DSH predicts that PbCl₂ [P2₁/m] (+1.5% biaxial strain in the (100) plane) has a calculated band gap of 5.4 eV. Measurements on PbCl2 (Pnma) find a band gap of 4.86 eV (probably a direct gap, at an unstated temperature, from optical spectra, on microcrystals embedded in NaCl). HSE06 gives CoSi [Immm] a volume of 11 Å³ per atom. PBEsol predicts that Nb₂Cr₃Co [R3̄m] has a formation energy of -0.1 eV per atom. PBEsol+SOC predicts that NiCoS₂ [R3̄m] has a net magnetic moment of 0.2 μB per atom. HSE06 predicts that TaGe [I41md] has a volume of 18 Å³ per atom. DD-r2SCANH predicts that MgCN₂ [R3̄m] has a calculated band gap of 6.6 eV. PBEsol gives NiSn2 [Fm-3m] a shear modulus (Hill average) of 34.98 GPa, a Young's modulus (Hill average) of 93.50 GPa, an elastic constant C11 of 159.2 GPa, an elastic constant C12 of 63.35 GPa, an elastic constant C44 of 28.29 GPa and a Poisson's ratio (Hill average) of 0.337. LDA gives Na₅CuSbAs [R3m] a calculated band gap of 0.2 eV. HSE06 predicts that ScPd₂Ga₂ [P3̄m1] has a formation energy of -0.9 eV per atom. HSE06+D3 gives BrCl [Cmcm] (+1% biaxial strain in the (100) plane, other dimensions held) a calculated smallest direct gap of 3.275 eV. PBEsol gives Hf2SnAs3 [P-4m2] a lowest optical phonon at the zone centre (negative if imaginary) of 66.12 cm⁻¹, a resistivity from phonons at 300 K (in the basal plane) of 24.11 μΩ cm, a resistivity from phonons at 300 K (along c) of 102.1 μΩ cm, an electron-phonon coupling constant λ of 0.472 and an electrons' mean free path at 300 K of 6.752 nm. HSE06 gives PbCdSTe [R3m] a calculated band gap of 1.2 eV. PET-OMat-S (machine-learned potential) predicts that Si₅GeSn₄ [I4̄m2] (at 2 GPa) has a lowest optical phonon at the zone centre (negative if imaginary) of 56.58 cm⁻¹. HSE06 gives K₂NaSc₃Se₆ [Cm] (remark: doubtful: it includes the strain energy of another functional's geometry) an energy of mixing from KScSe2 and NaScSe2 in the R3m structure of 10.92 meV/atom. HSE06 gives NaIrSe₂ [P3̄m1] a calculated band gap of 1.8 eV. HSE06 gives YZr₂N₃ [I4/mmm] (remark: doubtful: it includes the strain energy of another functional's geometry) a formation energy of -1.8 eV per atom. r2SCAN+rVV10 predicts that Au₂MnGeS₄ [I4̄] has a formation energy of -0.4 eV per atom. r2SCAN+D3(BJ)-ATM+SOC predicts that Au₆MgAl [Fm3̄m] has a volume of 17 Å³ per atom. PBEsol+SOC predicts that LaTeF [P63/mmc] (on the lattice of LaSeF) has a calculated smallest direct gap of 0.344 eV. OFR2 gives Nb₂Si₃C₅ [P3m1] a density of states within about 0.2 eV of the Fermi level of 0.379 states/eV per atom. r2SCAN-L gives Ba2VSbO6 [Fm-3m] a density of states within about 0.2 eV of the Fermi level of 0.556 states/eV per atom, a spin polarisation near the Fermi level of 100 % and a largest spin moment on one atom of 1.854 μB. LDA predicts that Y₂ZnGeO₆ [R3] has an elastic constant C33 of 134.8 GPa, an elastic constant C44 of 56.88 GPa, a Poisson's ratio (Hill average) of 0.306, a longitudinal speed of sound in a polycrystal of 5.986 km/s, a transverse speed of sound in a polycrystal of 3.163 km/s and an elastic Debye temperature of 473.9 K. PET-OMat-S (machine-learned potential) gives CoPt₈ [I4/mmm] a lowest optical phonon at the zone centre (negative if imaginary) of 86.03 cm⁻¹. PET-MAD-S 1.6 (machine-learned potential) predicts that Zn₃Cd₂HgTe₆ [P3m1] has a lowest optical phonon at the zone centre (negative if imaginary) of 19.74 cm⁻¹.